PBE+U run on K2Mn6O13 [C2/m, No. 12] finished: E_form = -1.79 eV atom⁻¹
PET-MAD-S 1.6+D3(BJ) (machine-learned potential) run on Bi2S3 [R-3m], +1.5% biaxial strain in the (0001) plane (remark: without LO-TO splitting) finished: maximum zone-center phonon frequency (no LO-TO splitting) = 266 cm-1
EAM (force field) run on Ta3Mo5 [Pmmm, No. 47] (remark: without LO-TO splitting) finished: maximum zone-center phonon frequency (no LO-TO splitting) = 249 cm-1
r²SCAN run on Fe4CoNi [Pm, No. 6] finished: mean density of states in a window of roughly ±0.2 eV centred on EF = 0.597 states/eV per atom, degree of spin polarisation around EF = -57.55 %, highest spin moment of any atom = 2.773 Bohr magnetons
PBE run on Al2SiO5 [C2/c] finished: atomic volume = 8.7 Å^3/atom [measured: Al2SiO5 (P-1): volume 9.13 Å³/atom (diffraction)]
PET-OMat-S (machine-learned potential) run on Cd3GaC [Pm-3m, No. 221] finished: G_VRH = 10.56 GPa, VRH Young's modulus = 29.73 GPa, elastic tensor component C11 = 69.27 GPa, elastic tensor component C12 = 45.75 GPa, elastic tensor component C44 = 9.83 GPa, Poisson's ratio νH in the Hill approximation = 0.407
r²SCAN run on ordered Zr0.75Hf0.25O2 [P-4m2, No. 115], +2.25% biaxial strain in the (001) plane, other dimensions held finished: theoretical band gap Eg = 4.28 eV
PBEsol run on InGa2P3 [Imm2, No. 44], -2% biaxial strain in the (001) plane finished: lattice parameter a = 3.858 Å, lattice parameter b = 11.59 Å, cell length c = 5.701 Å, mass density = 4.522 g/cm3, average nearest-neighbour interatomic distance = 2.365 Å, minimum distance from Ga to its nearest neighbors = 2.334 Å
rev-vdW-DF2 run on TiPtS2Se2 [P2/m, No. 10] finished: G_VRH = 21.68 GPa, VRH Young's modulus = 54.74 GPa
BLYP run on SnBiSbTe4, sheet (remark: doubtful) finished: electron affinity (EA) = 4.20 eV
PET-OMat-S (machine-learned potential) run on MgCd2ZnSe4 [Cm] finished: G_VRH = 17.91 GPa, VRH Young's modulus = 47.61 GPa, Poisson's ratio νH in the Hill approximation = 0.329, longitudinal acoustic velocity (polycrystalline average) = 3.844 km/s, speed of sound (shear waves, polycrystal) = 1.941 km/s, θD^el = 214.6 K
vdW-DF-cx run on PbSnI6 [R3, No. 146], +2.25% shear strain between [1-100] and [0001] finished: theoretical band gap Eg = 0.55 eV
PBE run on C15 HfCo2 [Fd-3m, No. 227], +3% uniaxial strain along [001], other dimensions held finished: net magnetic moment μ = 0.47 μB per atom
r²SCAN run on ordered Sn0.5Ge0.5Se0.5Te0.5 [R3m, No. 160] (remark: doubtful: it includes the strain energy of another functional's geometry) finished: E_form = -0.20 eV atom⁻¹
PBEsol run on Mg3CdZn2O6 [Cm] finished: lattice parameter a = 17.32 Å, lattice parameter b = 3.307 Å, cell length c = 5.248 Å, mass density = 4.554 g/cm3, average nearest-neighbour interatomic distance = 1.984 Å, β (conventional cell) = 90.32 degrees
HSE06@PBE run on CaMg2As2 [P-3m1, No. 164] finished: theoretical band gap Eg = 1.93 eV
LDA run on HfZrN2 [P-6m2], +1.6% biaxial strain in the (0001) plane finished: mean density of states in a window of roughly ±0.2 eV centred on EF = 0.242 states/eV per atom, energy difference ΔE with respect to the unstrained lattice = 11.01 meV/atom, mean in-plane normal stress in the tension-positive convention = 9.970 GPa
PBEsol run on Cu3SbSe4 [I-42m], +1% biaxial strain in the (001) plane finished: atomic volume = 22.3 Å^3/atom [measured: unstrained Cu3SbSe4 (I-42m): volume 22.59 Å³/atom (diffraction)]
rev-vdW-DF2 run on NbWS4 [Cm, No. 8] finished: mean density of states in a window of roughly ±0.2 eV centred on EF = 0.453 states/eV per atom
MACE-MPA-0 (machine-learned potential) run on Ta2Ru2Ni3Si8 [R3m, No. 160], +1% biaxial strain in the (0001) plane finished: atomic volume = 15.1 Å^3/atom
HSE06 run on Sc2GaN3 [P-3m1, No. 164], on the lattice of Sc2InN3 finished: theoretical band gap Eg = 1.99 eV
PBEsol run on austenitic Ni2MnGa, +1% biaxial strain in the (001) plane finished: mean density of states in a window of roughly ±0.2 eV centred on EF = 0.680 states/eV per atom, average Fermi velocity = 4.113 10⁵ m/s, degree of spin polarisation around EF = -31.69 %, highest spin moment of any atom = 3.266 Bohr magnetons, energy difference ΔE with respect to the unstrained lattice = 0.402 meV/atom, mean in-plane normal stress in the tension-positive convention = 0.408 GPa [measured: unstrained Ni2MnGa (Fm-3m): ordered moment 3.05 μB (for Mn, 220 K, powder neutron diffraction)]
PBEsol run on MgCuBi [F-43m, No. 216], on the lattice of MgNiBi finished: mean density of states in a window of roughly ±0.2 eV centred on EF = 0.167 states/eV per atom, average Fermi velocity = 7.998 10⁵ m/s, Drude plasma energy ħω_p averaged over directions = 3.745 eV, orientation-averaged ρλ product = 29.00 10⁻¹⁶ Ω m²
PBE run on ordered Ge0.125Si0.875C [R3m, No. 160] finished: atomic volume = 10.7 Å^3/atom